NaCl-type TlBr by LDA → mean electronic relative permittivity 6.020, long-wavelength refractive index (mean over directions) 2.454, birefringence (extraordinary less ordinary index) 0.000 [experiment: TlBr (CsCl type, Pm-3m): refractive index = 2.384 (at 650 nm); TlBr (Pm-3m): electronic permittivity = 5.64 (2 K)]
MgY3N (Pmmm, No. 47) by optPBE-vdW → formation energy -0.7 eV per atom
EuC2 (I4/mmm), +1% biaxial strain in the (001) plane by PET-OMat-S (machine-learned potential) (remark: without LO-TO splitting) → highest zone-center phonon frequency 1750 cm⁻¹ [experiment: unstrained EuC2 (C2/c): highest zone-centre phonon = 1837 cm⁻¹ (powder, Raman)]
SnSO (P21212, No. 18) by r²SCAN → calculated band gap 0.0 eV
SiSSe (C2/m, No. 12), at 4 GPa by LDA (remark: doubtful: it relaxed to a cell whose proportions differ from the given one's by over 8%; without LO-TO splitting) → highest zone-center phonon frequency 583 cm⁻¹
NaCuSe (Cmcm, No. 63), at 4 GPa by GGA-PBEsol → lowest optical phonon at the zone centre (negative if imaginary) 43.64 cm⁻¹, mean electronic relative permittivity 7.550, long-wavelength refractive index (mean over directions) 2.748
NaPdPS4 (I4/mcm, No. 140) by r²SCAN → formation energy -0.7 eV per atom
Sr2TeH2 (I4/mmm, No. 139) by GGA-PBEsol (remark: doubtful) → mean electron effective mass 0.37 electron masses
Y2MnRu3Si4 (C222) by MACE-MPA-0 (machine-learned potential) → formation energy -0.8 eV per atom
LaCo2Ga (R-3m, No. 166) by r²SCAN → formation energy -0.3 eV per atom
ZrTaMoSi6 (P2, No. 3) by PET-OMAD-S (machine-learned potential) → volume 15 Å³ per atom
Rh2Cu3 (R-3m, No. 166), +1.5% biaxial strain in (0001), no Poisson relaxation by GGA-PBEsol → density of states within about 0.2 eV of the Fermi level 0.898 states/eV per atom, energy relative to the unstrained cell 8.670 meV/atom, mean in-plane stress, positive in tension 6.984 GPa
La4O (Pm-3m, No. 221) by GGA-PBEsol → calculated band gap 0.0 eV
La2RuCu3 (R-3m, No. 166) by SCAN → volume 18 Å³ per atom
CaCdSi (P63/mmc) by GGA-PBEsol → density of states within about 0.2 eV of the Fermi level 0.176 states/eV per atom, shear modulus (Hill average) 34.46 GPa, Young's modulus (Hill average) 84.12 GPa, elastic constant C11 136.3 GPa, elastic constant C12 47.20 GPa, elastic constant C13 33.02 GPa
CaYIr4 (F-43m, No. 216), (001) biaxial strain, ε = +2% by OFR2 → density of states within about 0.2 eV of the Fermi level 0.888 states/eV per atom, energy relative to the unstrained cell 10.65 meV/atom, mean in-plane stress, positive in tension 4.929 GPa
RhAl3 (P63/mmc) by r²SCAN+rVV10 → density of states within about 0.2 eV of the Fermi level 0.170 states/eV per atom
NaCaP (P-62m, No. 189) by GGA-PBEsol (remark: without LO-TO splitting) → highest zone-center phonon frequency 292 cm⁻¹
BaSrIn2N2 (Imma, No. 74) by r²SCAN → mean distance from Ba to its 5 nearest neighbours 2.812 Å
Be3PbS3Se (P3m1, No. 156) by BLYP+U (remark: doubtful: the gap is so narrow that the bands may be inverted) → hole mass (harmonic mean over directions) 0.569 m_e
HfNBr (Pmmn) by rev-vdW-DF2 (remark: without LO-TO splitting) → highest zone-center phonon frequency 674 cm⁻¹
ThCr2Si2-type LaCo2P2 (I4/mmm), at 6 GPa by LDA → net magnetic moment 0.2 μB per atom [experiment: LaCo2P2 (tetragonal, I4/mmm) at ambient pressure: saturation moment per atom = 0.156 μB (magnetic measurement)]
Zn2GeSiAs4 (I-4, No. 82) by MACE-MPA-0 (machine-learned potential) → bulk modulus 68 GPa
AlN (F-43m), -3% uniaxial strain along [110] by r²SCAN → lowest optical phonon at the zone centre (negative if imaginary) 664.3 cm⁻¹, mean electronic relative permittivity 4.239, long-wavelength refractive index (mean over directions) 2.059 [experiment: unstrained AlN (P63mc): refractive index = 2.15 (infrared); unstrained AlN (zinc blende, F-43m): electronic permittivity = 4.2]
Rb2InSbTe4 (P2/m, No. 10) by r²SCAN (remark: doubtful) → static dielectric constant 33
Mg2Y3Li (P4/mmm, No. 123) by HSE (remark: without LO-TO splitting) → highest zone-center phonon frequency 314 cm⁻¹
Zr2Cd (I4/mmm, No. 139) by HSEsol (remark: without LO-TO splitting) → highest zone-center phonon frequency 197 cm⁻¹
In2Ga2N3Sb (Pm, No. 6) by HISS → calculated band gap 0.0 eV
SrLaAg2Ga2 (P-3m1, No. 164) by SevenNet-l3i5 (machine-learned potential) (remark: without LO-TO splitting) → highest zone-center phonon frequency 135 cm⁻¹
TeO2 (Fdd2, No. 43), (001) biaxial strain, ε = +3% by GGA-PBEsol → energy relative to the unstrained cell 9.141 meV/atom, mean in-plane stress, positive in tension 3.046 GPa
W2HfSi2C5 (P3m1, No. 156) by GGA-PBEsol → lowest optical phonon at the zone centre (negative if imaginary) -26.07 cm⁻¹
orthorhombic PtSi, applied [010]–[100] shear of +4.5% by HSE → density of states within about 0.2 eV of the Fermi level 0.183 states/eV per atom, energy relative to the unstrained cell 5.504 meV/atom, shear stress 2.727 GPa